First-principles data

| Formula | Symmetry | Case | lab value | Method | Remark | Result |
|---|---|---|---|---|---|---|
| Hg2SO4 | P2/c | -1.6% uniaxial strain along [010] | - | HSE06@PBE | - | calculated lowest direct band-gap energy E$_{dir}$ 4.069 eV |
| LiH3O2 | C2/m | -0.75% biaxial strain in the (001) plane | - | rev-vdW-DF2 | - | calculated lowest direct band-gap energy E$_{dir}$ 5.009 eV |
| tetragonal Sc$_4$SiGeO$_{10}$ | I$\bar{4}$m2 | - | - | DFT-PBEsol | - | calculated lowest direct band-gap energy E$_{dir}$ 2.784 eV |
| monoclinic Mg$_3$P$_2$ (trimagnesium diphosphide) | C2/m | -1.6% (001) biaxial strain | unstrained Mg3P2 (Ia-3): band gap 1.6 eV (approximate value) | mBEEF | - | calculated lowest direct band-gap energy E$_{dir}$ 2.597 eV |
| monoclinic BaScAgSe$_3$ | P2$_1$/m | -0.8% (001) biaxial strain | - | DFT-PBEsol | - | calculated lowest direct band-gap energy E$_{dir}$ 0.595 eV |
| monoclinic K$_4$NaLiB$_2$P$_4$ | Cm | at 3 GPa | - | PBEsol+D3 | - | calculated lowest direct band-gap energy E$_{dir}$ 1.972 eV |
| Hg6S5Se | C222 | on the lattice of Cd6S5Se | - | hybrid DFT (HSE06) | - | calculated lowest direct band-gap energy E$_{dir}$ 0.295 eV |
| C10H22Cl4Se2Sn | C2/c | at 1 GPa | - | TM | - | calculated lowest direct band-gap energy E$_{dir}$ 3.160 eV |
| tetragonal Ba$_3$In$_2$O$_6$ | I4/mmm | under uniaxial strain of +1.5% in the [100] direction | - | mTASK | - | calculated lowest direct band-gap energy E$_{dir}$ 2.827 eV |
| rhombohedral RbLaO$_2$ | R$\bar{3}$m | - | - | evGW@r2SCAN | - | calculated lowest direct band-gap energy E$_{dir}$ 5.638 eV |
| cubic Sc$_2$Hg$_3$Sb$_4$ | P$\bar{4}$3m | - | - | hybrid DFT (HSE06) | - | calculated lowest direct band-gap energy E$_{dir}$ 1.115 eV |
| UCaO4 | R-3m | - | - | hybrid DFT (HSE06) | - | calculated lowest direct band-gap energy E$_{dir}$ 4.170 eV; reciprocal of the direction-averaged inverse hole effective mass 1.668 m₀ |
| rhombohedral AgLuS$_2$ | R$\bar{3}$m | - | - | rMS-RPBEl | - | calculated lowest direct band-gap energy E$_{dir}$ 2.604 eV |
| cubic BaSrCoVO$_6$ | F$\bar{4}$3m | - | - | LDA (VWN) | doubtful: the gap is so narrow that the bands may be crossed or inverted | calculated lowest direct band-gap energy E$_{dir}$ 0.066 eV |
| K2SiAsP | Ima2 | - | - | r2SCAN50 | - | calculated lowest direct band-gap energy E$_{dir}$ 4.561 eV |
| monoclinic Cd$_3$Se$_2$S | Pm | - | - | hybrid DFT (HSE06) | - | calculated lowest direct band-gap energy E$_{dir}$ 1.697 eV |
| C4Se6 | P21/c | at 2 GPa | - | HSE06+D3(BJ) | - | calculated lowest direct band-gap energy E$_{dir}$ 1.706 eV |
| orthorhombic Fe$_4$Si$_3$Ge$_3$ | C222 | under uniaxial strain of -1.5% in the [001] direction | - | hybrid DFT (HSE06) | - | calculated lowest direct band-gap energy E$_{dir}$ 0.714 eV |
| NbOBr2 | C2 | - | - | DD-r2SCANH | - | calculated lowest direct band-gap energy E$_{dir}$ 2.571 eV |
| rhombohedral yttrium oxide chloride | - | - | - | DFT (LDA) | - | calculated lowest direct band-gap energy E$_{dir}$ 4.623 eV |
| rhombohedral Mg$_4$ZnS$_5$ | R3m | - | - | DFT (r2SCAN) | - | calculated lowest direct band-gap energy E$_{dir}$ 3.307 eV |
| H2Zn2O3 | P-3m1 | - | - | DSH | - | calculated lowest direct band-gap energy E$_{dir}$ 4.602 eV |
| CsLiTeBr4Cl2 | C2 | at 8 GPa | - | sX-LDA | - | calculated lowest direct band-gap energy E$_{dir}$ 2.712 eV |
| tetragonal CuAuInAlTe$_4$ | I$\bar{4}$ | biaxially strained by +1.6% in the (110) plane, cell otherwise fixed | - | HISS | - | calculated lowest direct band-gap energy E$_{dir}$ 1.030 eV; strain energy E$_s$ 5.804 meV atom⁻¹; ⟨σ$_∥$⟩ (tension positive) 1.877 GPa |
| trigonal LaAgSeSO$_8$ | P3m1 | -2.4% (0001) biaxial strain | - | HSEsol | - | calculated lowest direct band-gap energy E$_{dir}$ 4.933 eV |
| triclinic C$_6$H$_{14}$Fe$_2$N$_4$O$_4$Te$_2$ | P$\bar{1}$ | - | - | HISS | - | calculated lowest direct band-gap energy E$_{dir}$ 2.420 eV; reciprocal of the direction-averaged inverse hole effective mass 1.741 m₀ |
| MgGa2Se4 | P-42m | on the lattice of MgIn2Se4 | unstrained MgGa2Se4 (defect chalcopyrite-like, tetragonal, I-4): band gap 2.96 eV (powder, 300 K, UV-Vis-NIR diffuse reflectance) | hybrid DFT (HSE06) | - | calculated lowest direct band-gap energy E$_{dir}$ 1.723 eV; reciprocal of the direction-averaged inverse hole effective mass 0.635 m₀ |
| KMgBiBr6 | P312 | at 3 GPa | - | rSCAN | - | calculated lowest direct band-gap energy E$_{dir}$ 3.754 eV |
| rhombohedral BaGe$_7$P$_{12}$ | R$\bar{3}$ | +2% (0001) biaxial strain | - | PBEsol+D3(BJ) | - | calculated lowest direct band-gap energy E$_{dir}$ 1.083 eV |
| orthorhombic Sc$_3$In$_2$N$_5$ | Immm | biaxially strained by +3% in the (100) plane, cell otherwise fixed | - | DFT (r2SCAN) | - | calculated lowest direct band-gap energy E$_{dir}$ 1.262 eV |
| monoclinic C$_{13}$H$_{10}$N$_4$O$_5$ | C2 | - | - | DD-RSH-CAM | - | calculated lowest direct band-gap energy E$_{dir}$ 4.487 eV |
| trigonal Zr$_{27}$O$_{49}$ | P3m1 | +0.8% (11$\bar{2}$0) biaxial strain | - | HSE12 | - | calculated lowest direct band-gap energy E$_{dir}$ 1.030 eV |